| crystal | symmetry | case | observed | theory | remark | top zone-centre optical mode [cm⁻¹] |
|---|---|---|---|---|---|---|
| Si3C2 | No. 8 | (001) plane strained biaxially by -1.6% | - | MEAM (force field) | doubtful: it relaxed to a cell whose proportions differ from the given one's by over 8%; without LO-TO splitting | 1548 |
| VNO5 | P4/nmm | - | - | PBEsol+U+D3(BJ)-ATM | without LO-TO splitting | 1029 |
| WNb2CN2 | Amm2 | - | - | PET-OMat-S (machine-learned potential) | without LO-TO splitting | 634 |
| In4P3As | P3m1 | - | - | PET-MAD-S 1.6 (machine-learned potential) | without LO-TO splitting | 327 |
| NbTaCN | No. 25 | - | - | PET-OMat-S (machine-learned potential) | without LO-TO splitting | 625 |
| GaAlP2 | R-3m | +2% biaxial strain in the (0001) plane | - | r2SCAN meta-GGA | without LO-TO splitting | 460 |
| SnNb8 | No. 69 | - | - | SevenNet-l3i5 (machine-learned potential) | without LO-TO splitting | 193 |
| Li2NaPBr6 | No. 148 | - | - | r2SCAN+D3(BJ)-ATM | without LO-TO splitting | 341 |
| La2SeF2Cl2 | No. 166 | +1.2% uniaxial strain parallel to [1-100] | - | rVV10 | without LO-TO splitting | 311 |
| NiAu | No. 221 | - | - | MACE-MPA-0 (machine-learned potential) | without LO-TO splitting | 167 |
| ordered Ga0.4Al0.6N | No. 160 | - | - | PET-OMAD-S (machine-learned potential) | without LO-TO splitting | 808 |
| Cd5SSe3Te | R3m | at 2 GPa | - | Stillinger-Weber (force field) | without LO-TO splitting | 362 |
| Bi2Ca2Sr2S | No. 139 | uniaxial [001] strain of -4.5%, laterally clamped | - | DFT (PBEsol) | without LO-TO splitting | 395 |
| Hf2YN3 | No. 164 | -2% uniaxial strain parallel to [0001] | - | DFT (PBEsol) | without LO-TO splitting | 543 |
| AgNiMg2 | No. 225 | - | - | DFT (PBEsol) | without LO-TO splitting | 283 |
| Sn2Ag2Ba | No. 139 | - | - | PET-OMAD-S (machine-learned potential) | without LO-TO splitting | 157 |
| PdSe2 | P21/c | at 2 GPa | PdSe2 (orthorhombic puckered pentagonal layered, Pbca) at ambient pressure: highest zone-centre phonon = 271.5 cm⁻¹ (300 K, Raman) | DFT (PBEsol) | without LO-TO splitting | 228 |
| CdNa2SiSe2Te2 | No. 5 | using the Ag2CdSiSe2Te2 cell parameters | - | r2SCAN meta-GGA | without LO-TO splitting | 439 |
| Rh7Ti | No. 225 | - | - | HSE06 hybrid DFT | without LO-TO splitting | 264 |
| Al4N3P | No. 215 | at 8 GPa | - | DFT (PBEsol) | without LO-TO splitting | 606 |
| ordered AlP0.5As0.5 | No. 31 | - | - | r2SCAN meta-GGA | without LO-TO splitting | 433 |
| MnCr2 | No. 63 | (010) plane strained biaxially by +1.6% | - | CHGNet 0.3.0 (machine-learned potential) | without LO-TO splitting | 200 |
| ZrP2O6F2 | No. 164 | (0001) plane strained biaxially by +1% | - | rVV10 | without LO-TO splitting | 1084 |
| AgSc2P2O | No. 12 | - | - | DFT (PBEsol) | without LO-TO splitting | 499 |
| AlZn | No. 166 | - | - | r2SCAN meta-GGA | without LO-TO splitting | 294 |
| Ag3NiCu2Sn2 | Amm2 | - | - | SevenNet-0 (machine-learned potential) | without LO-TO splitting | 188 |
| RhNaCs2I4Br2 | No. 12 | - | - | r2SCAN+D3(BJ) | without LO-TO splitting | 236 |
| titanium(II) selenide (TiSe) | No. 187 | - | - | GFN1-xTB (tight binding) | without LO-TO splitting | 201 |
| Bi4Sb2S3 | No. 164 | - | - | PET-OMat-S+D3(BJ) (machine-learned potential) | without LO-TO splitting | 217 |
| ScGd3C | No. 221 | using the Gd3ScO cell parameters | - | r2SCAN meta-GGA | without LO-TO splitting | 230 |
| ordered CdS0.25Se0.75 | No. 31 | at 1.5 GPa | - | DFT (PBEsol) | without LO-TO splitting | 279 |
| ordered MgS0.5Se0.25Te0.25 | No. 160 | - | - | r2SCAN meta-GGA | without LO-TO splitting | 381 |